DFT results

Q: What does r2SCAN+rVV10 give for C10H6Br4Cl2CoN2 [P-4b2, no. 117]?
A: The Vzz at the Co nucleus is 10.7 ×10²¹ V/m², the (Vxx − Vyy)/Vzz at the Co site is 0.49, the magnitude of the Co quadrupole coupling constant is 109 MHz, the highest-frequency Co NQR line is 22.7 MHz, the Vzz at the N nucleus is -6.73 ×10²¹ V/m² and the (Vxx − Vyy)/Vzz at the N site is 0.19.

Task: estimate the r2SCAN+rVV10 result for VO(PO4) [P4/n].
Answer: Vzz at the V nucleus 1.04 ×10²¹ V/m², (Vxx − Vyy)/Vzz at the V site 0.00, magnitude of the V quadrupole coupling constant 1.31 MHz, highest-frequency V NQR line 0.280 MHz, Vzz at the P nucleus 0.97 ×10²¹ V/m² and (Vxx − Vyy)/Vzz at the P site 0.00

Task: estimate the DFT (r2SCAN) result for YPdAg [I4mm, no. 107].
Answer: Vzz at the Ag nucleus -3.28 ×10²¹ V/m² and (Vxx − Vyy)/Vzz at the Ag site 0.00

Q: What does DFT (r2SCAN) give for CaY2Al2 [P4/mbm, no. 127]?
A: The Vzz at the Al nucleus is 1.99 ×10²¹ V/m², the (Vxx − Vyy)/Vzz at the Al site is 0.45, the magnitude of the Al quadrupole coupling constant is 7.04 MHz and the highest-frequency Al NQR line is 2.04 MHz.

Q: What does r2SCAN+rVV10 give for C11H15NO [P-1, no. 2]?
A: The Vzz at the O nucleus is -14.5 ×10²¹ V/m², the (Vxx − Vyy)/Vzz at the O site is 0.38, the magnitude of the O quadrupole coupling constant is 9.00 MHz, the highest-frequency O NQR line is 2.63 MHz, the Vzz at the N nucleus is -7.22 ×10²¹ V/m² and the (Vxx − Vyy)/Vzz at the N site is 0.39.

Task: estimate the DFT (r2SCAN) result for Y2MgSnO6 [R3].
Answer: Vzz at the Mg nucleus 0.45 ×10²¹ V/m², (Vxx − Vyy)/Vzz at the Mg site 0.00, magnitude of the Mg quadrupole coupling constant 2.18 MHz, highest-frequency Mg NQR line 0.653 MHz, Vzz at the Sn nucleus 1.71 ×10²¹ V/m² and (Vxx − Vyy)/Vzz at the Sn site 0.00

Q: What does r2SCAN+U give for Co2O(PO4) [I41/amd]?
A: The Vzz at the Co nucleus is 11.5 ×10²¹ V/m², the (Vxx − Vyy)/Vzz at the Co site is 0.48, the magnitude of the Co quadrupole coupling constant is 117 MHz, the highest-frequency Co NQR line is 24.5 MHz, the Vzz at the P nucleus is 1.28 ×10²¹ V/m² and the (Vxx − Vyy)/Vzz at the P site is 0.00.

Q: What does DFT (r2SCAN) give for BaTiO3 (barium titanium oxide) [C2/m, no. 12]?
A: The Vzz at the Ba nucleus is 10.1 ×10²¹ V/m², the (Vxx − Vyy)/Vzz at the Ba site is 0.21, the magnitude of the Ba quadrupole coupling constant is 57.5 MHz, the highest-frequency Ba NQR line is 29.0 MHz, the Vzz at the Ti nucleus is -5.60 ×10²¹ V/m² and the (Vxx − Vyy)/Vzz at the Ti site is 0.07.
Experimentally, BaTiO3 (P4mm) has a quadrupole coupling of 2.8 MHz (for Ba, for ¹³⁷Ba, at room temperature).